Computed values

ordered Cd$_{0.5}$Zn$_{0.5}$P$_2$ (F222, orthorhombic) / DFT (PBEsol) / hole mass (harmonic mean over directions): 0.848 m_e
ordered Al$_{0.5}$Ga$_{1.5}$O$_3$ (Cm, monoclinic) / DFT (PBEsol) (remark: doubtful) / hole mass (harmonic mean over directions): 3.261 m_e
Ga2AlN3 (C2/m) / r2SCAN meta-GGA / hole mass (harmonic mean over directions): 0.661 m_e
Hf$_2$N$_2$S (P6$_3$/mmc, hexagonal), under biaxial strain of -4.5% in the (0001) plane, other dimensions fixed / r2SCAN+rVV10 / hole mass (harmonic mean over directions): 0.425 m_e
As$_2$GaK$_2$Na (Ibam, orthorhombic) / WC (remark: doubtful) / hole mass (harmonic mean over directions): 0.359 m_e
Li2TaNbO6 (R-3), +1% biaxial strain in the (0001) plane / DFT (PBE) / hole mass (harmonic mean over directions): 1.814 m_e
Sr2HfZrO6 (Fm-3m), at 3 GPa / r2SCAN meta-GGA (remark: doubtful) / hole mass (harmonic mean over directions): 1.244 m_e
ordered Zr$_{0.5}$Ti$_{0.5}$Cl$_4$ (P2, monoclinic), under biaxial strain of +1.5% in the (001) plane, other dimensions fixed / PBE+D3(BJ) (remark: doubtful) / hole mass (harmonic mean over directions): 2.132 m_e
Ga6SeS5 (Cm) / PBE+D3 / hole mass (harmonic mean over directions): 0.358 m_e
In3ClBr2 (P-6m2) / DFT (PBEsol) / hole mass (harmonic mean over directions): 0.210 m_e / shear modulus (Hill average): 3.61 GPa / Young's modulus (Hill average): 10.17 GPa / elastic constant C11: 18.10 GPa / elastic constant C12: 16.42 GPa
ordered In$_{1.5}$Ga$_{0.5}$S$_3$ (R3, rhombohedral), uniaxial [11-20] strain of -0.75% / DFT (PBE) (remark: doubtful: the gap is so narrow that the bands may be inverted) / hole mass (harmonic mean over directions): 0.679 m_e
Sb$_2$Te$_3$ (Pnma, orthorhombic) / PBE+D3(BJ) / hole mass (harmonic mean over directions): 1.316 m_e / shear modulus (Hill average): 11.63 GPa / Young's modulus (Hill average): 30.68 GPa / Poisson's ratio (Hill average): 0.319 [measured: Sb2Te3 (R-3m): shear modulus 18 GPa (polycrystal, 300 K, resonant ultrasound), Young's modulus 45 GPa (polycrystal, 300 K, resonant ultrasound); Sb2Te3 (trigonal, R-3m): hole mass 0.34 m_e (density-of-states)]
ilmenite-type LiNbO$_3$ / r2SCAN meta-GGA / hole mass (harmonic mean over directions): 1.886 m_e
ordered Cd$_{0.5}$Zn$_{0.5}$Ga$_2$O$_4$ (F-43m, cubic) / DFT (PBE) (remark: doubtful) / hole mass (harmonic mean over directions): 1.943 m_e
AsO$_4$Tl (I-4, tetragonal) / DFT-LDA (remark: doubtful: it relaxed to a cell whose proportions differ from the given one's by over 8%) / hole mass (harmonic mean over directions): 2.935 m_e
Bi$_2$PbSe$_4$, 2D sheet, uniaxial strain of +3% in the sheet plane, transverse to the shortest primitive vector / WC / hole mass (harmonic mean over directions): 0.784 m_e / energy relative to the unstrained cell: 4.976 meV/atom / uniaxial stress, positive in tension: 2.428 N/m
B3 AlP, uniaxial [110] strain of +2.4% / DFT-LDA / hole mass (harmonic mean over directions): 0.343 m_e / energy relative to the unstrained cell: 4.335 meV/atom / uniaxial stress, positive in tension: 2.896 GPa
Hf2ZrS6 (P-3m1), +3% shear strain between [11-20] and [1-100] / DFT-LDA / hole mass (harmonic mean over directions): 0.594 m_e
Br$_2$H$_4$MnO$_2$ (C2/m, monoclinic) / DFT (PBEsol) (remark: not the ground state; doubtful) / hole mass (harmonic mean over directions): 1.579 m_e
nitratine (NNaO$_3$) (R-3c, rhombohedral), under biaxial strain of -1.5% in the (11-20) plane / DFT (PBE) (remark: doubtful) / hole mass (harmonic mean over directions): 6.961 m_e
AlAs$_2$B$_2$P (P3m1, trigonal) / r2SCAN meta-GGA / hole mass (harmonic mean over directions): 0.299 m_e
Bi$_2$Te$_4$Zn, 2D sheet, under an in-plane biaxial strain of +3.6% / GLLB-SC (remark: doubtful) / hole mass (harmonic mean over directions): 0.723 m_e
ordered Ga$_{0.75}$Al$_{0.25}$Te$_{0.125}$Se$_{0.875}$ (P3m1, trigonal), under biaxial strain of +1% in the (10-10) plane / r2SCAN meta-GGA / hole mass (harmonic mean over directions): 0.280 m_e
AgCl$_2$Cu (P3m1, trigonal), under biaxial strain of +2.4% in the (0001) plane / DFT-LDA / hole mass (harmonic mean over directions): 0.616 m_e / energy relative to the unstrained cell: 2.254 meV/atom / mean in-plane stress, positive in tension: 0.841 GPa
O$_4$SiTi (Cmmm, orthorhombic) / DFT (PBEsol) / hole mass (harmonic mean over directions): 1.853 m_e
CdZnSSe (Pmm2), +2.4% uniaxial strain along [010] / r2SCAN meta-GGA / hole mass (harmonic mean over directions): 0.328 m_e
GaAl3As4 (Cm), +3% shear strain between [001] and [010] / DFT (PBE) / hole mass (harmonic mean over directions): 0.233 m_e
ordered ZnSn$_{0.5}$Si$_{0.25}$Ge$_{0.25}$N$_2$ (P1, triclinic), under biaxial strain of -1% in the (001) plane / PW91 / hole mass (harmonic mean over directions): 0.470 m_e
C$_2$GaV (Cm, monoclinic), under biaxial strain of +4.5% in the (001) plane / DFT (PBEsol) (remark: doubtful: the gap is so narrow that the bands may be inverted) / hole mass (harmonic mean over directions): 1.386 m_e
ordered In$_{0.25}$Ga$_{0.75}$Se$_{0.75}$S$_{0.25}$ (P3m1, trigonal) / PBE+D3(BJ) / hole mass (harmonic mean over directions): 0.244 m_e / shear modulus (Hill average): 19.08 GPa / Young's modulus (Hill average): 47.41 GPa / elastic constant C11: 86.88 GPa / elastic constant C12: 24.24 GPa
GeSi$_6$ (R3m, rhombohedral) / DFT-LDA / hole mass (harmonic mean over directions): 0.203 m_e
ordered Sn$_{0.25}$Ge$_{0.75}$Se (Pm, monoclinic), uniaxial [100] strain of +2% / DFT-LDA (remark: doubtful) / hole mass (harmonic mean over directions): 0.360 m_e